DFT results

crystal	symmetry	case	observed	functional	remark	result
Y2AlInO6	Cm	-	-	r²SCAN+D3(BJ)-ATM	doubtful: it includes the strain energy of another functional's geometry	energy of mixing from YInO3 and YAlO3 in the P63cm structure -4.881 meV/atom
Ag4InSn3Sb4	Pm	-	-	AM05	-	volume 23 Å³/atom
BeZnSn2N4	I-4	-	-	PBEsol	doubtful	static permittivity 14
B2 IrAl	Pm-3m	-2.25% uniaxial strain along [001]	-	HSE06	-	density of states within about 0.2 eV of the Fermi level 0.155 states/eV per atom; mean Fermi velocity 4.367 10⁵ m/s; energy relative to the unstrained cell 8.373 meV/atom; uniaxial stress, positive in tension -8.894 GPa
V5Mo	P-3m1	-	-	optB88-vdW	-	theoretical band gap 0.0 eV
dhcp copper	-	-	Cu (Fm-3m): volume 11.50 Å³/atom (diffraction)	PBEsol	-	volume 11 Å³/atom
cubic zirconium mononitride	-	-0.8% biaxial strain in the (111) plane	unstrained ZrN (Fm-3m): volume 11.99 Å³/atom (diffraction)	LAK	-	volume 12 Å³/atom
L12 CrPd3	Pm-3m	-	-	rVV10+SOC	not the ground state	density of states within about 0.2 eV of the Fermi level 1.380 states/eV per atom; largest spin moment on one atom 2.853 μB; largest orbital moment on one atom, in size 0.031 μB
Ti2Ni	I4/mmm	-1.2% biaxial strain in the (001) plane	-	EAM (force field)	without LO-TO splitting	top optical phonon 270 cm-1
V3Cu	Cmmm	at 20 GPa	-	LDA	without LO-TO splitting	top optical phonon 320 cm-1
W3Zn2CdIn6	Fmmm	-	-	AM05	doubtful: it includes the strain energy of another functional's geometry	energy of formation 0.4 eV/atom
α′-Ag3In	Pm-3m	+1.12% shear strain between [001] and [110]	-	PBEsol	without LO-TO splitting	top optical phonon 158 cm-1